GGA-PBE predicts that a (101) film of NiCu (about 8 Å thick ({111} on the underlying cubic axes), with Ag for the outermost Cu) has a work function of 4.6 eV.

GGA-PBE gives the (0 0 1) nickel monosilicide surface (Pmmn, no. 59) (14.0 Å thick film) a work function of 4.6 eV. Experiment gives NiSi (Pnma) a work function of 4.84 eV (approximate value).

GGA-PBEsol gives the (1 0 0) ordered Ta<sub>0.25</sub>Nb<sub>0.75</sub>N surface (Imm2, no. 44) (7.4 Å thick film) a work function of 4.1 eV.

rev-vdW-DF2 gives the (11-20) WC-type tantalum(III) nitride surface (8.9 Å thick film) a work function of 4.7 eV. When TaN (phase not stated) is measured, the work function is 4.3 eV (film, approximate, gate metal).

GGA-PBEsol gives the (100) surface of Au3In (Pmmn) (4.7 Å film) a work function of 4.7 eV.

r²SCAN predicts that the (0 1 0) WMoGeSi<sub>3</sub> surface (Amm2, no. 38) (4.6 Å thick film) has a work function of 4.4 eV.

GGA-PBE predicts that the (101) surface of Mn2B (I4/mcm) (8.0 Å film) (remark: doubtful) has a work function of 4.5 eV.

GGA-PBE gives a P-on-Te substitution (next to 1 Nb and 2 W) in a sheet of NbWTe₄ (biaxially strained in plane by +3%, doped at 1 in 24) (remark: doubtful) a work function of 4.8 eV.

GGA-PBEsol predicts that a free-standing 2D crystal of 6R-tantalum disulphide (3L) has a work function of 5.1 eV. Measurements on TaS2 (P63/mmc) find a work function of 5.6 eV.

GGA-PBEsol predicts that the (11-20) LiVO<sub>2</sub> surface (R-3m, no. 166) (6.9 Å thick film) has a work function of 3.3 eV.

RPBE gives the (0 1 0) ordered Hf<sub>0.5</sub>Ti<sub>0.5</sub>Si surface (Pmc2<sub>1</sub>, no. 26) (10.3 Å thick film) a work function of 3.5 eV.

GGA-PBE gives the (100) surface of Hf3WO8 (Cmmm) (10.2 Å film) a work function of 4.4 eV.

GGA-PBE gives a neutral Se vacancy (VSe) in a sheet of niobium(IV) selenide (36-site supercell) a work function of 5.4 eV.

r²SCAN predicts that the (1 1 0) half-Heusler TaFeSb surface (8.3 Å thick film) has a work function of 4.2 eV.

GGA-PBE predicts that the (1 1 0) bcc vanadium metal surface (12.6 Å thick film) has a work function of 4.8 eV. Experimentally, V (Im-3m) has a work function of 4.3 eV (bulk).

GGA-PBEsol gives a thin (001)-oriented layer of elemental tantalum (approximately 13 Å thick, with In on the outermost Ta sites) a work function of 3.8 eV.

r2SCAN+rVV10 predicts that the (1 0 0) Ni<sub>2</sub>Cu<sub>3</sub> surface (C2/m, no. 12) (10.8 Å thick film) has a work function of 4.9 eV.

PW91 gives the (0 1 0) Ta<sub>2</sub>NbN<sub>3</sub> surface (Imm2, no. 44) (4.5 Å thick film) a work function of 4.0 eV.

GGA-PBEsol predicts that the (1 1 0) rock salt titanium(III) nitride surface (Fm-3m, no. 225) (9.0 Å thick film) has a work function of 3.2 eV. In the lab, TiN (Fm-3m) shows a work function of 3.75 eV.

rev-vdW-DF2 gives the (1 0 0) RuCuAl<sub>4</sub> surface (I422, no. 97) (11.9 Å thick film) a work function of 4.3 eV.

GGA-PBE gives the (1 1 0) HfTa<sub>2</sub>Mo<sub>2</sub>C<sub>5</sub> surface (C2/m, no. 12) (8.9 Å thick film) a work function of 4.0 eV.

r²SCAN gives the (1 0 1) Th<sub>2</sub>Cu surface (I4/mcm, no. 140) (4.4 Å thick film) a work function of 3.1 eV.

GGA-PBEsol predicts that a sheet of YCBr has a work function of 4.6 eV.

AM05 gives the (001) surface of tetragonal WSi2 (I4/mmm) (3.9 Å film) a work function of 4.4 eV. Measurements on WSi2 (I4/mmm) find a work function of 4.7 eV (approximate mid-value of reported values).

LDA predicts that a thin (100)-oriented layer of Lu<sub>2</sub>Pd<sub>2</sub>In (thickness t ≈ 8 Å (ordered-cell indices)) has a work function of 3.6 eV.

r²SCAN gives the (0 0 1) B20 cobalt monosilicide surface (6.6 Å thick film) a work function of 4.5 eV. In the lab, CoSi (P213) shows a work function of 4.87 eV (polycrystal).

r²SCAN predicts that the (0 0 1) bcc indium metal surface (17.1 Å thick film) has a work function of 3.8 eV. As measured, In (tetragonal, In type, I4/mmm) has a work function of 4.08 eV.

GGA-PBE gives the (0 1 0) ordered PtGe<sub>0.5</sub>Si<sub>0.5</sub> surface (P2<sub>1</sub>/m, no. 11) (5.5 Å thick film) a work function of 4.7 eV.

GGA-PBEsol gives the (1 1 1) L12 Fe<sub>3</sub>Pt surface (Pm-3m, no. 221) (8.6 Å thick film) a work function of 4.9 eV.

PBE+D3 predicts that the (1 0 0) Mg<sub>2</sub>SnSiN<sub>4</sub> surface (I-4, no. 82) (11.8 Å thick film) has a work function of 5.1 eV.

GGA-PBEsol predicts that the (1 1 0) B2 MgAg surface (9.3 Å thick film) has a work function of 4.0 eV.

GGA-PBEsol gives the (1 0 1) ThCr2Si2-type BaRh<sub>2</sub>As<sub>2</sub> surface (I4/mmm, no. 139) (11.5 Å thick film) a work function of 4.1 eV.